DFT results

Al3AuSc2 (No. 166), gold-site silver, on 1 of 8 sublattice sites by r2SCAN -> cell parameter a 5.373 Å, c lattice constant 12.89 Å, average distance from the impurity site to the 6 nearest atoms 2.656 Å, per-atom volume change ΔV/V_0 0.172 %
Pb4SSeTe2 (R-3m), Cl substituting for Se, 1 in 4 by r2SCAN -> cell parameter a 4.487 Å, c lattice constant 43.21 Å, average distance from the impurity site to the 6 nearest atoms 3.185 Å, per-atom volume change ΔV/V_0 0.365 %
GaN4Sc3 (No. 47), scandium-site zirconium (site 3 of 4), 8.33% Zr substitution by r2SCAN -> cell parameter a 3.138 Å, cell length b 4.474 Å, c lattice constant 12.54 Å, average distance from the impurity site to the 6 nearest atoms 2.214 Å, per-atom volume change ΔV/V_0 0.501 %
NbO8Ti2W (No. 35) by r2SCAN -> cell parameter a 6.667 Å, cell length b 6.735 Å, c lattice constant 5.884 Å
Mo4NbSSe9 (No. 8) by r²SCAN+D3(BJ) -> cell parameter a 5.776 Å, cell length b 16.64 Å, c lattice constant 6.610 Å, theoretical density 6.656 g/cm^3, mean NN distance 2.496 Å, angle β between the conventional lattice vectors a and c 106.7 deg
Al4BaMg8 (No. 139), magnesium-site calcium (10-fold site), on 1 of 32 sublattice sites by r2SCAN -> cell parameter a 10.11 Å, c lattice constant 5.793 Å, average distance from the impurity site to the 10 nearest atoms 3.183 Å, per-atom volume change ΔV/V_0 1.484 %
BaFS (No. 12), barium-site cesium, on 1 of 8 sublattice sites by r2SCAN -> cell parameter a 6.211 Å, cell length b 6.341 Å, c lattice constant 7.394 Å, average distance from the impurity site to the 4 nearest atoms 2.974 Å, per-atom volume change ΔV/V_0 3.319 %
pentacopper silicide (No. 8), silicon-site aluminum, on 1 of 6 sublattice sites by r2SCAN -> cell parameter a 9.299 Å, cell length b 2.633 Å, c lattice constant 5.945 Å, average distance from the impurity site to the 12 nearest atoms 2.550 Å, per-atom volume change ΔV/V_0 0.390 %
HfNbTa (No. 156), niobium-site vanadium, on 1 of 9 sublattice sites by r2SCAN -> cell parameter a 4.719 Å, c lattice constant 2.973 Å, average distance from the impurity site to the 14 nearest atoms 3.111 Å, per-atom volume change ΔV/V_0 -0.754 %
α′-digallium trisulfide (No. 9) by HSE06 -> cell parameter a 11.34 Å, cell length b 6.498 Å, c lattice constant 7.075 Å [observed: a = 11.121, b = 6.409, c = 7.012 Å (powder, synchrotron X-ray diffraction, on the paper's own axes)]
CrTiTaC3 (Cm) by PBEsol -> cell parameter a 15.36 Å, cell length b 3.069 Å, c lattice constant 5.268 Å
Ge2MoSi2Ti (No. 22) by r2SCAN -> cell parameter a 4.754 Å, cell length b 8.500 Å, c lattice constant 8.651 Å, theoretical density 6.560 g/cm^3, mean NN distance 2.547 Å, average distance from Mo to its 10 nearest neighbors 2.713 Å
CoPtTiW (No. 47) by r2SCAN -> cell parameter a 3.676 Å, cell length b 3.865 Å, c lattice constant 3.951 Å, theoretical density 14.37 g/cm^3, mean NN distance 2.667 Å, average distance from Pt to its 12 nearest neighbors 2.710 Å
Al6Co2Ni3Rh (No. 99) by PBEsol -> cell parameter a 2.868 Å, c lattice constant 17.27 Å
CaO8Zn7 (No. 156), zinc-site mercury (site 3 of 3), 14.3% Hg substitution by r2SCAN -> cell parameter a 6.737 Å, c lattice constant 5.296 Å, average distance from the impurity site to the 4 nearest atoms 2.259 Å, per-atom volume change ΔV/V_0 4.981 %
CaSn2Br6 (C2/m) by rVV10 -> cell parameter a 14.68 Å, cell length b 4.311 Å, c lattice constant 9.678 Å